DFT results

PBE run on Sn2CaSrO6 in #121 finished: electron effective mass m* = 0.29 m_0
PBEsol run on 8H-ZnS in P63mc, +1% biaxial strain in the (0001) plane finished: electron effective mass m* = 0.17 m_0 [experimental value: unstrained ZnS (F-43m): electron mass 0.2 m_e (infrared cyclotron resonance in pulsed fields)]
SCAN run on mercury thioindate in #82 finished: electron effective mass m* = 0.18 m_0
r2SCAN run on delafossite RhCuO2 in #166, +1.6% [1-100] uniaxial strain, lateral dimensions fixed (remark: doubtful) finished: electron effective mass m* = 0.57 m_0
TPSS run on ordered Mg0.75Zn0.25Te in #215, under biaxial strain of -2% in the (111) plane (remark: doubtful) finished: electron effective mass m* = 0.19 m_0
r2SCAN run on LaBiAl2O6 in I-42m, -0.75% uniaxial strain along [100] finished: electron effective mass m* = 0.31 m_0
LAK run on Y3Al2BN6 in P3m1 finished: electron effective mass m* = 0.28 m_0
r2SCAN run on ZrSn2PtSe8 in C2/m (remark: doubtful) finished: electron effective mass m* = 0.32 m_0
r2SCAN run on WCd2ZnN4 in #7, +1.5% (001) biaxial strain, out-of-plane dimension fixed finished: electron effective mass m* = 0.76 m_0
AM05 run on Al2ScN3 in #186 finished: electron effective mass m* = 0.86 m_0
LDA run on InRbS2 in #122, under 3 GPa pressure finished: electron effective mass m* = 0.29 m_0
LDA run on CsRb3Cl3I in #221, under uniaxial strain of +1% in the [110] direction finished: electron effective mass m* = 0.37 m_0
PBE run on TaAlYKO6 in #99 (remark: doubtful) finished: electron effective mass m* = 0.42 m_0
r2SCAN run on InBi2SbS6, two-dimensional crystal finished: electron effective mass m* = 0.27 m_0
PBEsol+D3 run on LiO3Cl in #11 (remark: doubtful: it relaxed to a cell whose proportions differ from the given one's by over 8%) finished: electron effective mass m* = 2.73 m_0
PBEsol run on ordered In0.2Al0.8P in #160 finished: electron effective mass m* = 0.34 m_0
PBE run on PtZr3S8 in #166 finished: electron effective mass m* = 0.45 m_0
PBEsol run on NiSrSi2O6 in #15, in the CaNiSi2O6 lattice finished: electron effective mass m* = 2.60 m_0
GLLB-SC run on GeSi2O6 in C2, +2.4% uniaxial strain along [001], other dimensions held finished: electron effective mass m* = 0.59 m_0
PBE run on GaScO3 in #161, in the ScAlO3 lattice (remark: doubtful) finished: electron effective mass m* = 0.57 m_0
AM05 run on SnSi5Ge6 in #5, under uniaxial strain of +3% in the [010] direction (remark: doubtful) finished: electron effective mass m* = 0.26 m_0
PBEsol run on cubic tricesium antimonide in #225, under uniaxial strain of -2.4% in the [110] direction finished: electron effective mass m* = 0.20 m_0
r2SCAN run on InGaAlP3 in Cm (remark: doubtful) finished: electron effective mass m* = 0.36 m_0
PW91 run on ordered Zr0.25Ti0.75O2 in #21, under biaxial strain of +0.8% in the (010) plane finished: electron effective mass m* = 0.64 m_0